Calculated properties

According to PBEsol, BaCaMg4Sb4 [Cmmm] (1 + 1 superlattice) has a volume per atom of 28.6 Å³/atom.

Experimentally, CdSe (P63mc) has a volume of 28.05 Å³/atom (diffraction). According to MACE-MPA-0 (machine-learned potential), hexagonal CdSe [#194] has a volume per atom of 23.9 Å³/atom.

According to PBEsol, CaPtSi [P4/nmm] has a volume per atom of 19.9 Å³/atom.

At the PET-OMat-S (machine-learned potential) level, monoclinic Cu4Ge2TeSSe4 [#8] (periodic 2/2 multilayer) shows a volume per atom of 22.5 Å³/atom.

At the PBEsol level, orthorhombic Hf4C3S [#65] shows a volume per atom of 13.3 Å³/atom.

At the HSE06 level, Mo6MgCd [Pm-3] (1 + 1 superlattice) shows a volume per atom of 15.8 Å³/atom.

In the lab, TiS (P63/mmc) shows a volume of 15.18 Å³/atom (diffraction). According to r2SCAN+rVV10, NiAs-type TiS has a volume per atom of 14.7 Å³/atom.

According to r2SCAN, monoclinic Cd2TeSSe4 [#12] (periodic 1/1 multilayer) has a volume per atom of 24.8 Å³/atom.

Experimentally, GdInO3 (P63cm) has a volume of 14.27 Å³/atom (273 K, diffraction). At the PBEsol level, trigonal GdInO3 [#156] (periodic 1/1 multilayer) shows a volume per atom of 13.1 Å³/atom.

At the r2SCAN level, trigonal BaInSnH [#156] shows a volume per atom of 26.8 Å³/atom.

According to r2SCAN+rVV10, rhombohedral Al2B2N3Sb [#160] has a volume per atom of 11.3 Å³/atom.

According to MACE-MPA-0 (machine-learned potential), orthorhombic Ag2In [#63] has a volume per atom of 19.6 Å³/atom.

According to r2SCAN+D3(BJ), trigonal Bi2Se2ICl [#156] (periodic 1/1 multilayer) has a volume per atom of 32.2 Å³/atom.

At the PET-OMat-S (machine-learned potential) level, orthorhombic MnCo3Ga2 [#65] shows a volume per atom of 11.9 Å³/atom.

When NbPt2 (Immm) is measured, the volume is 15.60 Å³/atom (diffraction). At the BLYP level, orthorhombic NbPt2 [#71] shows a volume per atom of 16.9 Å³/atom.

At the r2SCAN level, orthorhombic Nb10CuAg [#65] (periodic 1/1 multilayer) shows a volume per atom of 17.4 Å³/atom.